Calculated properties

At the GGA-PBEsol level, the tungsten molybdenum nitride WMoN in I4_1md (+1% uniaxial strain along [110]) shows an average volume per atom of 11.9 Å3/atom.

According to PET-OMAD-S (machine-learned potential), ordered In0.5Ga0.5Sb in P3m1 has an average volume per atom of 31.5 Å3/atom.

At the GGA-PBE level, TaW6 in Fmmm (+2% biaxial strain in the (010) plane) shows an average volume per atom of 16.7 Å3/atom.

At the rev-vdW-DF2 level, the gold aluminum sulfide AuAlS2 in P4/mmm (+1% biaxial strain in the (010) plane) shows an average volume per atom of 17.7 Å3/atom.

According to CHGNet 0.3.0 (machine-learned potential), TaMo in Cmmm has an average volume per atom of 17.0 Å3/atom.

At the GGA-PBEsol level, the cobalt nickel cadmium nitride Co3Ni3Cd2N2 in Pmmm shows an average volume per atom of 10.9 Å3/atom.

According to BLYP, zinc-blende AlSb has an average volume per atom of 31.7 Å3/atom. Experimentally, AlSb (F-43m) has a volume of 28.86 Å³/atom (diffraction).

According to GGA-PBE, anti-NiAs-type NbN (+1% uniaxial strain along [0001]) has an average volume per atom of 10.8 Å3/atom. When unstrained NbN (P63/mmc) is measured, the volume is 10.55 Å³/atom (diffraction).

According to GGA-PBE, ordered Ga0.25Al0.75N in P3m1 (-1% biaxial strain in the (0001) plane) has an average volume per atom of 10.9 Å3/atom.

At the DFT-LDA level, the calcium silicide CaSi2 in Fm-3m shows an average volume per atom of 22.3 Å3/atom. Experimentally, CaSi2 (P-3m1) has a volume of 22.25 Å³/atom (diffraction).

According to PET-OMat-S (machine-learned potential), gamma-Ni has an average volume per atom of 10.8 Å3/atom. When it is measured, the volume is 10.94 Å³/atom (diffraction).

At the PBE+U level, CrB2O4F in P3_2 shows an average volume per atom of 9.1 Å3/atom.

At the GGA-PBE level, Zn3InGaO6 in R3m (+3% uniaxial strain along [0001]) shows an average volume per atom of 12.5 Å3/atom.

According to DFT-LDA, YScB2O6 in R-3 (+2% biaxial strain in the (0001) plane) has an average volume per atom of 10.6 Å3/atom.

According to GGA-PBEsol, Al2PAs in Pm has an average volume per atom of 21.7 Å3/atom.

According to PW91, HgZnSiSe4 in I-4 has an average volume per atom of 26.9 Å3/atom.